Calculated properties

r2SCAN, with HSE06's ε∞ gives Gd2ZrO5 [C2/c] a highest vibration at Γ, with the longitudinal shift of 726 cm⁻¹ and a largest principal refractive index of 2.04. linear response in PBEsol predicts that Ca$_{3}$LaIn$_{4}$ [R$\bar{3}$m] has an electron-phonon coupling λ of 0.51. the Bethe-Salpeter equation (on r2SCAN's bands) gives BaBi2Ta2O9 [I4/mmm] a binding energy of the lowest singlet exciton by the Bethe-Salpeter equation of 0.241 eV, a height of the lowest singlet exciton above the lowest triplet of 4.7 meV and a separation of the lowest singlet from the first that isn't dark of 0.000 meV. HSE06+D3 predicts that ilmenite-type magnesium metastannate has a volume of 11.0 Å³ per atom. r2SCAN+rVV10 predicts that BaSi$_{7}$P$_{10}$ [P1] has a shear modulus of 43 GPa and a Young's modulus of 104 GPa. r2SCAN+rVV10 gives BaZnSbF [P4/nmm] a density of 6.02 g/cm³, an energy above competing phases of -27 meV/atom, a cohesive energy of 3.93 eV/atom and a states at Fermi level of 0.07 per eV per atom. r2SCAN+rVV10 predicts that zinc-blende cadmium sulfide has a formation energy of -0.78 eV per atom. When it is measured, the formation enthalpy is -147.6 kJ/mol (powder, 298 K, oxide melt drop solution calorimetry). r2SCAN gives Zn$_{2}$Si$_{2}$SbP$_{3}$ [C2] a lattice thermal conductivity in its best direction at 300 K by the Boltzmann equation in r2SCAN of 20.60 W/(m K). r2SCAN predicts that the (110) L21 Pd$_{2}$TiIn surface has a work function of 4.34 eV. r2SCAN predicts that A15 Mo3Pt [Pm-3n] has a spin polarisation of the current, negative for the minority spin of 0.00 %, a lowest plasma frequency of any direction of 4.82 eV, a highest plasma frequency of any direction of 4.82 eV, a resistivity times mean free path of 9.6 10⁻¹⁶ Ω m², a resistivity times mean free path, along the best axis of 9.6 10⁻¹⁶ Ω m² and a resistivity times mean free path, along the worst axis of 9.6 10⁻¹⁶ Ω m². r2SCAN gives the (100) surface of Sc2O [I41/amd] a surface energy of 1.29 J/m². Boltzmann equation in r2SCAN+U gives BaCr$_{2}$(P$_{2}$O$_{7}$)$_{2}$ [P$\bar{1}$] (remark: without scattering by spins) a ratio of the best direction's lattice thermal conductivity to the worst's at 600 K by the Boltzmann equation in r2SCAN+U of 1.13, a lattice thermal conductivity in its worst direction at 600 K by the Boltzmann equation in r2SCAN+U of 2.30 W/(m K) and a mean lattice thermal conductivity in r2SCAN+U at 600 K of 2.45 W/(m K). r2SCAN gives Mn$_{2}$Co$_{4}$GaGe [R$\bar{3}$m] a mean screening shift of Co 2p3/2 of -0.09 eV. r2SCAN gives Ho$_{3}$Ni$_{6}$Ga$_{2}$ [Im$\bar{3}$m] a shear modulus of 59 GPa and a Young's modulus of 151 GPa. r2SCAN gives the (120) La$_{11}$Ru$_{4}$Cd$_{9}$ surface [Cmmm] a work function of 2.86 eV. HSE06 gives HfGeTe$_{3}$ [Pnma] a calculated least direct gap of 0.55 eV. r2SCAN+rVV10 predicts that calcium thiogallate (CaGa$_{2}$S$_{4}$) [R$\bar{3}$m] has a magnetic moment of 0.00 μB per atom. HSE06 gives KBePO4 [Pna21] a calculated least direct gap of 7.21 eV. r2SCAN predicts that Zn$_{3}$Ta$_{2}$O$_{8}$ [C2/c] has an electronic permittivity by r2SCAN of 4.15. r2SCAN+rVV10 gives Mn$_{2}$V$_{3}$O$_{8}$ [P6$_{3}$mc] a volume of 10.5 Å³ per atom. HSE06+D3 gives lithium sulfide (Li$_{2}$S) [Fm$\bar{3}$m] a magnetic moment of 0.00 μB per atom. HSE06+D3 gives CaBi$_{2}$Te$_{4}$ [R$\bar{3}$m] a magnetic moment of 0.00 μB per atom. G₀W₀@r2SCAN (with r2SCAN's spin-orbit coupling added) predicts that Sr$_{2}$Ca$_{2}$Bi$_{2}$O [I4/mmm] has a calculated least direct gap by G0W0 with spin-orbit coupling of 1.44 eV and a calculated excess of the least direct gap over the band gap by G0W0 with spin-orbit coupling of 0.13 eV. r2SCAN gives Li3In2 [R-3m] a magnetic moment of 0.00 μB per atom. r2SCAN predicts that CaCu3Pt4O12 [Im-3] has a density of 9.46 g/cm³ and an energy above competing phases of 38 meV/atom. r2SCAN+U+rVV10 predicts that the (101) surface of CaMnO3 [Pnma] (remark: may be polar) has a surface energy of 1.68 J/m². r2SCAN gives the (013) WReCoB$_{2}$ surface [Imm2] (without spin polarization) a surface energy of 3.43 J/m². r2SCAN gives Hf$_{3}$ZrN [Cm] a root-mean-square Fermi velocity of 2.39 10⁵ m/s, a plasma frequency along a of 1.94 eV, a plasma frequency along b of 1.20 eV and a plasma frequency along c of 1.03 eV. r2SCAN+U predicts that Mn2In2O7 [Fd-3m] has a shear modulus of 110 GPa and a Young's modulus of 282 GPa. G0W0 with spin-orbit coupling gives α-strontium metatantalate a calculated band gap of 5.25 eV. Experimentally, SrTa2O6 (Pnma) has a band gap of 4.4 eV (powder, diffuse-reflection absorption spectroscopy). r2SCAN predicts that the (013) MgAlSi surface [Pnma] has a work function of 3.84 eV. r2SCAN gives the (111) Nd$_{2}$Rh$_{4}$Sn$_{3}$ surface [Cmce] a surface energy of 1.18 J/m².